First-principles data

- yttrium nickel boride Y2Ni3B6 in #65, (010)-oriented surface, 4.3 Å film: MS-PBEl workfunction 2.77 eV
- Ti3Ga intermetallic, film with its surfaces parallel to the (111) planes, about 9 Å thick, with Au for the outermost Ga: r²SCAN (remark: doubtful) workfunction 4.42 eV
- HfZr3Nb intermetallic in #2, (010)-oriented surface, 7.0 Å film: v2-sregTM workfunction 3.85 eV
- calcium silver nitride Ca2AgN in #63, (001)-oriented surface, 9.8 Å film: r2SCAN+D3(BJ) workfunction 2.70 eV
- ScGeSe3 in #36, 2D form, 2 layers: vdW-DF-C09 workfunction 5.84 eV
- Heusler TiCu2Al(110) surface, 4.2 Å film: r2SCAN+D3(BJ) workfunction 4.37 eV
- CaPb intermetallic in #123, (110)-oriented surface, 5.0 Å film: HSE workfunction 2.67 eV
- TiRhSi in Pnma, (100) surface, 9.3 Å film: HSE workfunction 3.34 eV
- Rh3Pt intermetallic in #139, (100)-oriented surface, 5.7 Å film: r2SCAN+D3(BJ)-ATM workfunction 5.14 eV
- scandium sulfide Sc2S3, bismuth at the sulfur position (BiS) (3-fold site) in a sheet, 1 in 21: r²SCAN (remark: doubtful) workfunction 5.45 eV
- Hf2TaSe4Te2 in #12, 2D form, 2 layers: LDA workfunction 5.02 eV
- IrAl3 in Cmcm, (010) surface, 9.5 Å film: r2SCAN+rVV10 workfunction 4.56 eV
- ruthenium aluminum phosphide Ru6Al5P in #71, (001)-oriented surface, 12.5 Å film: r²SCAN workfunction 4.73 eV
- Ta2MoMn intermetallic in #123, (110)-oriented surface, 11.0 Å film: HSE workfunction 4.70 eV
- ruthenium boride RuB in #109, (110)-oriented surface, 7.0 Å film: r2SCAN+rVV10 workfunction 4.32 eV
- ScCuSnSe2Te in Cmcm, (010) surface, 13.4 Å film: GGA-PBEsol workfunction 3.99 eV
- beryllium tin antimonide BeSnSb2 in #122, (110)-oriented surface, 6.4 Å film: HSE workfunction 4.88 eV
- ScHfNi intermetallic in #62, (001)-oriented surface, 3.8 Å film: HSE workfunction 2.71 eV
- HfVAu4 intermetallic in #123, (101)-oriented surface, 12.8 Å film: LDA workfunction 4.78 eV
- bismuth sulfide Bi3S4 in #166, 2D form, 1 layer: r2SCAN+D3(BJ) (remark: doubtful) workfunction 4.80 eV
- Hf2VS4Se2 in #12, 2D form, 2 layers: r2SCAN+D3(BJ) workfunction 6.07 eV
- barium rhodium germanide BaRhGe3 in #107, (100)-oriented surface, 11.3 Å film: r²SCAN workfunction 3.56 eV
- Ta4Rh5 intermetallic in #139, (100)-oriented surface, 8.4 Å film: r2SCAN+SOC workfunction 4.20 eV
- indium tin telluride InSn2Te3 in #164, (11-20)-oriented surface, 4.4 Å film: r2SCAN+SOC workfunction 4.13 eV
- La2Rh2Au intermetallic in #65, (110)-oriented surface, 3.8 Å film: r²SCAN (remark: doubtful) workfunction 2.66 eV
- titanium tantalum carbide TiTaC2 in #164, (10-10)-oriented surface, 6.3 Å film: HSE workfunction 4.08 eV
- Zr2AuAg in P4mm, (110) surface, 4.9 Å film: BEEF-vdW workfunction 4.24 eV
- HfAu2Al intermetallic in #194, (10-10)-oriented surface, 7.6 Å film: BEEF-vdW workfunction 4.52 eV
- Pd2Au2Ag3 intermetallic in #12, (100)-oriented surface, 8.8 Å film: vdW-DF-C09 (remark: doubtful) workfunction 4.58 eV
- NbSn2S6 in R-3, sheet, 2 layers: r2SCAN+D3(BJ) (remark: doubtful: the cells may differ in a second way, such as a distortion that only some of them made, so their differences needn't come from the stated change) workfunction 6.00 eV
- yttrium carbide Y2C in #227, (001)-oriented surface, 7.7 Å film: r2SCAN+SOC workfunction 2.77 eV [experiment: Y2C (R-3m): work function = 2.9 eV (polycrystal, photoelectron spectroscopy)]
- BaSrPt2Ga2 intermetallic in #164, (11-20)-oriented surface, 10.9 Å film: HSE workfunction 3.07 eV